Simulation summary

| formula | symmetry | system | method | remark | computed energy band gap [eV] | experiment |
|---|---|---|---|---|---|---|
| orthorhombic tritantalum pentanitride | - | +3% axial strain along [100] at fixed cross-section | HSE06@PBE | - | 2.36 | - |
| Zn2SeTe | Pmmn | - | BLYP | - | 0.00 | ZnSe0.5Te0.5 (alloy, F-43m): band gap 2.3 eV |
| PuSi₃ | No. 123 | - | r2SCAN | - | 0.00 | - |
| Xe (xenon) | No. 229 | - | rMGGAC | - | 8.00 | Xe (Fm-3m): band gap 9.28 eV (experimental value quoted from Haensel et al.) |
| Hf4BP3 | Pm-3m | at 4.5 GPa | HSE06 | - | 0.00 | - |
| C₅H₄O₃ | No. 14 | P = 4 GPa | optB88-vdW | - | 3.25 | - |
| TiSi (titanium monosilicide) | No. 65 | - | GW (G0W0@PBE) | - | 0.00 | TiSi (Pnma): band gap 0 eV (metallic, no gap) |
| ordered Cd₀.₅Zn₀.₅S | No. 115 | (110) plane strained biaxially by -1.6% | HSE06@PBE | - | 2.49 | - |
| GeLa₆Pb₂ | No. 38 | using the La₆GeSb₂ cell parameters | PBEsol | - | 0.00 | - |
| ordered Si₀.₅Sn₀.₅ | No. 82 | (001) plane strained biaxially by -0.8% | evGW@r2SCAN | - | 0.84 | - |
| C₄H₃N₃ | No. 7 | uniaxial [001] strain of +4.5% | DD-r2SCANH | - | 7.31 | - |
| AgLaS₂SeSr | No. 63 | - | HSE06 | - | 2.64 | - |
| CsLaSeTe | No. 160 | - | HSE06 | - | 2.39 | - |
| Cs2KZrOF5 | I4mm | - | HSE06 | - | 6.63 | - |
| Br₃CdLi | No. 12 | - | ωB97X | - | 8.68 | - |
| B₄VW | No. 47 | uniaxial [100] strain of -2% | PBEsol | - | 0.00 | - |
| α-nitrogen (N) | - | P = 1 GPa | HSE06+D3 | doubtful: the pseudopotential, basis or grid may have caused an error | 9.31 | N2 (Pa-3): optical gap 8.5 eV (film, 6 K, VUV absorption) |
| CdPb₃Se₂Te₂ | No. 166 | under biaxial strain of +1.5% in the (112̄0) plane, other dimensions fixed | HSE06 | - | 1.09 | - |
| Al₂Fe₂Si | No. 164 | - | SCAN | - | 0.00 | - |
| LiMnBi | P4/nmm | - | HSE06 | - | 1.00 | - |
| BaO₆RhS | No. 149 | strained +2.25% in shear between [0001] and [112̄0] | AM05 | doubtful: the cells may differ in a second way, such as a distortion that only some of them made, so their differences needn't come from the stated change | 0.00 | - |
| Ge₆S₂Se₃Te | No. 1 | (001) plane strained biaxially by -1% | HSE06 | - | 0.34 | - |
| BeCl₆GeKNa | No. 146 | (0001) plane strained biaxially by +2% | HSE06 | - | 5.28 | - |
| Cl (elemental chlorine) | No. 64 | P = 6 GPa | DD-PBE0 | - | 4.38 | - |